Benchmark for CsCl-type YAg

Superconducting temperature: calculated: isotropic Eliashberg theory in r2SCAN 0 K; anisotropic Eliashberg theory in PBEsol 0 K; r²SCAN 0 K; isotropic Eliashberg theory in PBEsol 0 K | measured: 0.33 K (B2 (CsCl type))
Bulk modulus: calculated: PET-OMat-S (machine-learned potential) 63.91 GPa; r²SCAN 72.5 GPa; PBE 66.63 GPa; optB88-vdW 71.45 GPa; HSE06 67 GPa; PET-OMAD-S (machine-learned potential) 67.74 GPa; WC 81.81 GPa; LDA 82.34 GPa; PBEsol 75.6 GPa; MACE-MPA-0 (machine-learned potential) 61.5 GPa | measured: 70.1 GPa (single crystal, from measured single-crystal elastic constants)
C11: calculated: LDA 115.6 GPa; PBE 93.32 GPa; PET-OMat-S (machine-learned potential) 96.31 GPa; PET-OMAD-S (machine-learned potential) 92.87 GPa; optB88-vdW 101.4 GPa; PBEsol 108.2 GPa; WC 110.9 GPa; MACE-MPA-0 (machine-learned potential) 92.32 GPa; r²SCAN 106 GPa | measured: 102.4 GPa (300 K, experiment quoted from Morris et al. 2004)